Computed values

B2ReTi2 (P4/mbm)
functional: r2SCAN meta-GGA
total magnetic moment per atom: 0.00 Bohr magnetons per atom

SeTe2Zn3 (Cc)
functional: HSE06 hybrid DFT
calculated smallest valence-to-conduction band separation at the same k-point: 2.23 eV
calculated band gap including spin-orbit coupling: 1.99 eV

MoNbS4 (Pm)
functional: rev-vdW-DF2
calculated band-gap energy: 0.00 eV

Mn6RhPt (P4/mmm)
functional: r2SCAN meta-GGA
rigidity modulus: 77 GPa
tensile modulus: 192 GPa

O4SnZr (Cmmm)
functional: HSE06 hybrid DFT
calculated smallest valence-to-conduction band separation at the same k-point: 3.94 eV

thenardite (Na2SO4) (Fddd), no spin
functional: r²SCAN+U
volume: 12.5 A^3/atom
experiment: Na2SO4 (Fddd): volume 12.67 Å³/atom (diffraction)

Bi3O7V (P-1)
functional: evGW0 from r²SCAN
smallest direct gap from eigenvalue self-consistent GW0: 4.68 eV

jimboite (B2Mn3O6)
functional: HSE06 hybrid DFT
formation enthalpy: -2.25 eV per atom

Al4Bi2O9 (Pbam), Co at the Bi position (Co_Bi)
functional: the study of a defect (r²SCAN, against HSE06's band edges)
ΔH_f of the defect at E_F = E_VBM + E_g/2 in its most favorable growth limit: 1.65 eV

CoHf2Si2 (C2/m)
functional: r2SCAN meta-GGA
volume: 15.4 A^3/atom

BeHgS2 (I-42d)
functional: HSE06+D3
volume: 18.4 A^3/atom

Al2MgN4Sn (Pmn2_1)
functional: r2SCAN meta-GGA
rigidity modulus: 93 GPa
tensile modulus: 236 GPa

LiNbO3-type O3TiZn (R3c), Sb at the Ti position (Sb_Ti)
functional: r²SCAN, against HSE06's band edges
donor level below the CBM: 0.89 eV
defect acceptor level above the valence band edge: 3.68 eV
deepest defect level measured from the nearest band edge: 0.89 eV

Ag2GeS3 (P21/c)
functional: r2SCAN meta-GGA
volume: 22.2 A^3/atom
experiment: Ag2GeS3 (Cmc21): volume 22.06 Å³/atom (diffraction)

Ga3Sc5 (100) (I4/mcm)
functional: r²SCAN+rVV10
surface energy γ: 1.62 J/m2

CScTa (P-3m1)
functional: r2SCAN meta-GGA
maximum magnetic moment on an individual atom: 0.09 Bohr magnetons
J_s: 0.00 T
magnitude of the spin polarisation P at the Fermi energy: 0.00 %
lowest energy among non-FM spin configurations, referenced to FM: -22 meV per magnetic atom

CdCu2S2SnTe2 (Fmm2), neutral S vacancy (V_S)
functional: r2SCAN meta-GGA
total magnetic moment difference (cell with one vacancy minus perfect cell): 0.00 Bohr magnetons

NaZnP (P63/mmc)
functional: r2SCAN meta-GGA
density: 3.32 g/cm³
energy above the lowest-energy combination of other phases: -104 meV atom⁻¹
crystal binding energy relative to isolated atoms: 2.53 eV per atom

BaN6 (P2_1/m)
functional: r²SCAN+rVV10
total magnetic moment per atom: 0.00 Bohr magnetons per atom

Ag2CuNaTe2 (C2/m)
functional: r2SCAN meta-GGA
density: 6.18 g/cm³
energy above the lowest-energy combination of other phases: 34 meV atom⁻¹
crystal binding energy relative to isolated atoms: 2.88 eV per atom

ordered MgGeAs1.5P0.5 (C2)
functional: HSE06 hybrid DFT
calculated smallest valence-to-conduction band separation at the same k-point: 1.77 eV

LaRh3Sb2 (C2/m)
functional: r2SCAN meta-GGA
total magnetic moment per atom: 0.00 Bohr magnetons per atom

Ba15Hf16O48Tm (Cm)
functional: r²SCAN0
density: 8.46 g/cm³
energy above the lowest-energy combination of other phases: 41 meV atom⁻¹

koechlinite (Bi2MoO6), Cr at the Bi position (Cr_Bi)
functional: r²SCAN, against HSE06's band edges
donor level below the CBM: 1.48 eV
deepest defect level measured from the nearest band edge: 1.48 eV

Na2TiP2 (Ibam)
functional: r2SCAN meta-GGA
CB to CB+1 separation ΔE at the CBM k-point: 0.18 eV
minimum energy spacing between the highest and second-highest valence bands near the band edge: 0.77 eV
m_h* along the lightest direction: 0.32 m0
maximum eigenvalue of the hole effective-mass tensor: 9.12 m0
energy separation between the VBM and the opposite-spin valence band edge: 0.00 eV
separation ΔE between the top valence band and the next lower band at the hole band edge: 1.06 eV

Hf2InTc (Fm-3m)
functional: r²SCAN+rVV10
density: 12.43 g/cm³
energy above the lowest-energy combination of other phases: 183 meV atom⁻¹
crystal binding energy relative to isolated atoms: 5.95 eV per atom
electronic density of states at the Fermi level N(E_F): 0.43 per eV per atom

Ag5Al5La2 (Pmmm), neutral Al vacancy (V_Al), Al-rich
functional: r2SCAN meta-GGA
formation enthalpy: 1.62 eV

Ba7Ga32SnO56 (C2)
functional: r2SCAN meta-GGA
calculated band-gap energy: 2.81 eV

NSn3Zr5 (11-20) (P6_3/mcm)
functional: r2SCAN meta-GGA
surface energy γ: 1.54 J/m2

Ni2O6SbSc (R3)
functional: r²SCAN+U+rVV10
formation enthalpy: -2.09 eV per atom

Gd2OsRe3 (P6_3/mmc)
functional: r2SCAN meta-GGA
maximum magnetic moment on an individual atom: 7.10 Bohr magnetons
J_s: 1.42 T
magnitude of the spin polarisation P at the Fermi energy: 9 %
lowest energy among non-FM spin configurations, referenced to FM: 20 meV per magnetic atom

MgGa2GeN4 (I-42m), interstitial Fe
functional: r²SCAN, against HSE06's band edges
donor level below the CBM: 0.69 eV
deepest defect level measured from the nearest band edge: 1.64 eV